Calculated properties

Formula  Symmetry  experiment  Functional  V/N [Å³ per atom]
MgHg7Te8  F-43m  -  r2SCAN+rVV10  35
BaLaNb2O6  Cmmm, #65  -  r2SCAN  14
Ho3As2S  Immm, #71  -  r2SCAN+rVV10  23
ordered Mg0.25Cd0.75Se  I-42m, #121  -  r2SCAN+rVV10  28
Cr2F5  C2/c  volume = 12.85 Å³/atom (diffraction)  r2SCAN  13
orthorhombic perovskite calcium hafnium sulfide  -  -  r2SCAN+rVV10  22
K3PaO4  Cmmm, #65  -  HSE06  18
AgMg2InSe4  Pmn2_1, #31  -  r2SCAN  27
Ba5In2Sb6  Pbam, #55  -  r2SCAN  39
Pb2Pa2O7  Cmmm, #65  -  HSE06  15
Ba3Mo2O9  R-3c, #167  -  r2SCAN  15
CeSiBO5  P31  volume = 11.34 Å³/atom (diffraction)  r2SCAN+rVV10  11
Li2AgIn  F-43m, #216  volume = 17.74 Å³/atom (diffraction)  r2SCAN  18
Fe3Ni4H  I4/mmm, #139  -  r2SCAN  10
sodium zinc antimonide (NaZnSb)  P4/nmm, #129  volume = 24.61 Å³/atom (diffraction)  r2SCAN  24
RaGa4O7  Pnma, #62  -  r2SCAN  14
RhSbAs  P2_1/c, #14  -  r2SCAN+rVV10  20
yttrium(II) oxide (YO)  Fm-3m, #225  -  r2SCAN  14
Sc4GeSe2  Cmcm, #63  -  r2SCAN  21
PbSc2Se4  Pnma  -  HSE06  25
W17O47  P2/m, #10  volume = 13.41 Å³/atom (diffraction)  r2SCAN  13
gadolinium scandium oxide (GdScO3)  P6_3cm, #185  GdScO3 (Pnma): volume = 12.47 Å³/atom (diffraction)  r2SCAN  14
GdNiGa3  I4mm, #107  -  r2SCAN  18
Ag3BiTe3  R-3  -  r2SCAN  29
sodium zinc orthosilicate (Na2ZnSiO4)  Pc, #7  volume = 12.51 Å³/atom (diffraction)  r2SCAN  12
HgGaSbTe  R3m, #160  -  HSE06+D3  30
Y3AlN2  P6_3/mmc, #194  -  r2SCAN  18
Mn3(SeO3)4  P2_1/c, #14  -  r2SCAN+U+rVV10  14
K3GaS3  P2_1/c, #14  -  r2SCAN  28
PrBi2O4Br  P4/mmm, #123  volume = 17.89 Å³/atom (diffraction)  r2SCAN+rVV10  18
Cs2P2S6  Immm, #71  -  r2SCAN+rVV10  29
ThB2C  R-3m, #166  -  r2SCAN  12